rhombohedral HfVSi2 (space group R-3m)
functional: PET-OMat-S (machine-learned potential)
formation energy from the elements: -0.34 eV atom⁻¹

monoclinic Ga5AlN6 (space group Cm), +1.2% isotropic strain within the (001) plane
functional: GGA-PBE
maximum distance from Al to its first-shell neighbors: 1.936 Å
ε_zz (z normal to the (001) plane): -0.547 %

tetragonal Sn2FeNbO6 (space group P4/mmm)
functional: r²SCAN
remark: doubtful: it includes the strain energy of another functional's geometry
formation energy from the elements: -1.75 eV atom⁻¹

monoclinic AgIn (space group P2/m)
functional: r²SCAN
mean atomic volume: 20.8 A^3/atom

18H-carborundum (space group P3m1), -1% isotropic strain within the (11-20) plane
functional: GGA-PBEsol
calculated band-gap energy: 1.76 eV
expt.: unstrained SiC (4H, P63mc): band gap 3.26 eV (below 5 K)

TiBiMn2O6 (space group R3)
functional: GGA-PBEsol
DOS near E_F (about ±0.2 eV): 0.416 states/eV per atom
electron spin polarization in an energy window around E_F: -99.99 %
largest on-site spin moment: 4.182 μ_B

V2Cl3Br3, sheet
functional: PET-OMat-S (machine-learned potential)
remark: without LO-TO splitting
highest-frequency Γ mode without LO–TO splitting: 316 1/cm

CsAlSiO4 (space group Pnc2)
functional: DFT-LDA
electron band mass: 0.43 m_e

TiVO4 (space group P21/c)
functional: GGA-PBEsol
largest on-site spin moment: 0.700 μ_B

WMoN2 (space group P63/mmc), +1.6% biaxial strain in the (0001) plane
functional: GGA-PBE
mean atomic volume: 10.4 A^3/atom

trigonal ordered Ga0.75Al0.25As (space group P3m1), under an applied pressure of 1 GPa
functional: GGA-PBE
lattice constant a: 4.041 Å
unit cell dimension c: 13.30 Å
mass density: 4.729 g/cm³
⟨d_NN⟩: 2.478 Å
shortest Al nearest-neighbour distance: 2.471 Å
maximum distance from Al to its first-shell neighbors: 2.481 Å

Cu3V2FeO6 (space group C2/m)
functional: PBE+U
mean atomic volume: 11.9 A^3/atom

rhombohedral ordered Sn0.25Si0.25Ge0.5 (space group R3m), +1.6% uniaxial strain parallel to [0001]
functional: PET-MAD-S 1.6 (machine-learned potential)
mean atomic volume: 25.2 A^3/atom

orthorhombic VOS (space group Cmmm)
functional: GGA-PBEsol
mean atomic volume: 12.8 A^3/atom

TiSnS2Se2, 2D form
functional: GGA-PBE
remark: doubtful
electron affinity (EA): 5.29 eV

PTaO4 (space group Cmcm)
functional: SevenNet-0 (machine-learned potential)
lowest zone-centre optic mode frequency (negative when imaginary): 113.7 1/cm

NaMnH3 (space group Pm-3m)
functional: GGA-PBEsol
remark: not the ground state
polycrystalline shear wave velocity: 3.608 km/s
elastic Debye temperature θ_D: 550.3 K

tetragonal Ru2Ir2Cu3Al7 (space group P4mm)
functional: DFT-LDA
calculated band-gap energy: 0.00 eV

tetragonal WAs (space group I41md)
functional: MACE-MPA-0 (machine-learned potential)
formation energy from the elements: 0.16 eV atom⁻¹

orthorhombic CdBeSeTe (space group Pmm2)
functional: PET-OMat-S (machine-learned potential)
lowest zone-centre optic mode frequency (negative when imaginary): 64.07 1/cm

hexagonal LaCo4B (space group P6/mmm)
functional: GGA-PBE
mean atomic volume: 13.0 A^3/atom

rhombohedral Rb3Au3Sb2 (space group R-3m)
functional: PBEsol+D3(BJ)
mean atomic volume: 28.8 A^3/atom
expt.: volume 32.49 Å³/atom (diffraction)

CdHgZn2S4 (space group P3m1)
functional: PBEsol+D3
hole eff. mass (directional harmonic avg.): 0.402 m_e

Ni (nickel)
functional: GGA-PBE
DOS near E_F (about ±0.2 eV): 1.682 states/eV per atom
avg. Fermi velocity v_F: 2.784 10⁵ m/s
electron spin polarization in an energy window around E_F: -79.31 %
G_Hill: 92.98 GPa
E_VRH: 240.8 GPa
elastic stiffness constant C11: 271.6 GPa
expt.: shear modulus 77 GPa (approximate), Young's modulus 210 GPa (fcc), C11 247 GPa (fcc)

Sc3InYN5 (space group R3m)
functional: revTPSS
remark: doubtful: it includes the strain energy of another functional's geometry
formation energy from the elements: -1.49 eV atom⁻¹

trigonal WVSeTe3 (space group P3m1), +2.4% biaxial strain parallel to (0001), zero out-of-plane strain
functional: DFT-LDA
DOS near E_F (about ±0.2 eV): 0.353 states/eV per atom
electron spin polarization in an energy window around E_F: -15.65 %
largest on-site spin moment: 0.722 μ_B

GaAlAs2 (space group P-4m2), on the lattice of GaAlP2
functional: GGA-PBEsol
calculated smallest valence-to-conduction band gap at the same k-point: 1.273 eV

hexagonal ordered Ge0.25Si0.75 (space group P-6m2), +1.5% isotropic strain within the (11-20) plane
functional: GGA-PBEsol
remark: without LO-TO splitting
highest-frequency Γ mode without LO–TO splitting: 483 1/cm
expt.: Ge0.25Si0.75 (diamond-type random alloy, Fd-3m): highest zone-centre phonon 502 cm⁻¹ (film, 300 K, Raman scattering)

rutile iron difluoride (space group P42/mnm)
functional: GGA-PBE
lowest zone-centre optic mode frequency (negative when imaginary): 81.64 1/cm

rhombohedral ScGaMgO4 (space group R3m)
functional: GGA-PBE
mean atomic volume: 11.6 A^3/atom

tetragonal Sr2SbF (space group P4/mmm)
functional: SevenNet-0 (machine-learned potential)
formation energy from the elements: -2.04 eV atom⁻¹

tetragonal Ag4SnSe2S2 (space group P-421m)
functional: GGA-PBEsol
remark: doubtful
DOS near E_F (about ±0.4 eV): 0.103 states/eV per atom